DFT results

With LAK, we obtain for thiospinel MgCr₂S₄ a volume of 19 Å³ per atom. Calculations on ordered Ge₀.₁₂₅Si₀.₈₇₅ in Cm, #8 (pressure: 1 GPa) with PET-MAD-S 1.6 (machine-learned potential) yield a volume of 20 Å³ per atom. Calculations on NbTi3Se8 in P-4m2 (at 1 GPa) with LDA yield a volume of 20 Å³ per atom. Calculations on HfTi2CN2 in P3m1 with PBEsol yield a volume of 10 Å³ per atom. Calculations on AgInSe₂ in R3m, #160 with PBEsol yield a volume of 27 Å³ per atom. Measurements on AgInSe2 (I-42d) find a volume of 27.27 Å³/atom (diffraction). Calculations on Pb₂TiSiO₆ in P4/mmm, #123 with MACE-MPA-0 (machine-learned potential) yield a volume of 12 Å³ per atom. With PBEsol, we obtain for CaCuO2 in P4/mmm a volume of 12 Å³ per atom. With PBEsol, we obtain for Si₃Ge₂Sn in P3m1, #156 (+2.4% (0001) biaxial strain) a volume of 24 Å³ per atom. Calculations on In₃Al₃P₄As₂ in Cm, #8 with PBEsol yield a volume of 24 Å³ per atom. With PBEsol, we obtain for InGaS₃ in C2/m, #12 (-0.5% (001) biaxial strain) a volume of 21 Å³ per atom. With MACE-MPA-0 (machine-learned potential), we obtain for Ru₂IrCo in P3m1, #156 (+2% (0001) biaxial strain) a volume of 14 Å³ per atom. Calculations on CaSnO3 in R3m with rigid-ion Morse (force field) yield a volume of 13 Å³ per atom. As measured, CaSnO3 (Pm-3m) has a volume of 10.97 Å³/atom (diffraction). Calculations on MnV₂P₄O₁₄ in P1̄, #2 with PBE+U yield a volume of 12 Å³ per atom. With vdW-DF-cx, we obtain for LaYO₃ in P3m1, #156 (pressure: 2.5 GPa) a volume of 15 Å³ per atom. With PBE, we obtain for SrCd2Sb2 in P-3m1 (+0.75% biaxial strain in the (10-10) plane) a volume of 32 Å³ per atom. Experiment gives unstrained SrCd2Sb2 (P-3m1) a volume of 30.04 Å³/atom (diffraction). With MACE-MPA-0 (machine-learned potential), we obtain for Au2NiSn in F-43m a volume of 17 Å³ per atom. With SevenNet-0 (machine-learned potential), we obtain for ordered Ga₁.₅Al₀.₅O₃ in Cm, #8 (under uniaxial strain of -0.75% in the [001] direction) a volume of 11 Å³ per atom. Calculations on LaNiBN in P4/nmm, #129 (-1.5% (100) biaxial strain) with PET-MAD-S 1.6 (machine-learned potential) yield a volume of 13 Å³ per atom. Experimentally, unstrained LaNiBN (P4/nmm) has a volume of 13.29 Å³/atom (diffraction). Calculations on ε-Cu₃Sn in Pmmn, #59 (+1.5% (001) biaxial strain) with PET-OMAD-S (machine-learned potential) yield a volume of 14 Å³ per atom. In the lab, unstrained Cu3Sn (Pmmn) shows a volume of 14.05 Å³/atom (diffraction). With PBE+D3(BJ), we obtain for In₂GaSe₂S in Cm, #8 a volume of 27 Å³ per atom. Calculations on SrTiO₃ in Amm2, #38 (-1% (010) biaxial strain) with PBEsol (remark: doubtful) yield a volume of 12 Å³ per atom. As measured, unstrained SrTiO3 (Pm-3m) has a volume of 11.85 Å³/atom (diffraction). With r2SCAN, we obtain for TiCoAl₂ in Fm3̄m, #225 a volume of 14 Å³ per atom. With PBE, we obtain for Co₃Cu₃Cd₂N₂ in P4̄m2, #115 (+1.6% (001) biaxial strain) a volume of 12 Å³ per atom. Calculations on ordered ZnS₀.₇₅Se₀.₂₅ in Pm, #6 with Stillinger-Weber (force field) yield a volume of 21 Å³ per atom. Calculations on Na₃V₆N₁₁ in P4bm, #100 (+1.2% (100) biaxial strain) with PBEsol yield a volume of 14 Å³ per atom. With PBEsol, we obtain for CoPdNi₂ in Pmm2, #25 (-2.4% (010) biaxial strain) a volume of 11 Å³ per atom. Calculations on PdNiGe₂ in P2₁/m, #11 (+1% (001) biaxial strain) with PBE yield a volume of 15 Å³ per atom. Calculations on L10 TiGa in P4/mmm (-1.2% biaxial strain in the (001) plane) with PBEsol yield a volume of 15 Å³ per atom. Calculations on ZrTi3N4 in R-3m (+3% biaxial strain in the (0001) plane) with PET-OMat-S (machine-learned potential) yield a volume of 11 Å³ per atom. Calculations on Ca2PbSnO6 in C2/m with PBE yield a volume of 14 Å³ per atom. Calculations on HfGeSi₂O₈ in Pm, #6 with SevenNet-0 (machine-learned potential) yield a volume of 10 Å³ per atom. With PBEsol, we obtain for MgZn₂O₃ in P3̄m1, #164 a volume of 10 Å³ per atom.